Computed values

Bi4GeTe7 (space group P-3m1) | hybrid DFT (HSE06) | ΔH_f -0.22 eV per atom; vs experiment: formation enthalpy = -231.7 kJ/mol (powder, 298 K, EMF of concentration cells)
AlNaGe (space group P4/nmm) | revPBE+D3 | ΔH_f -0.21 eV per atom
AlOCl (space group Pmmn) | DFT (r2SCAN) | atomic volume 15.3 Å^3/atom; vs experiment: volume = 16.71 Å³/atom (diffraction)
sodalite-type WAl6Ca4O16 (space group I-43m) | DFT-LDA | ΔH_f -3.21 eV per atom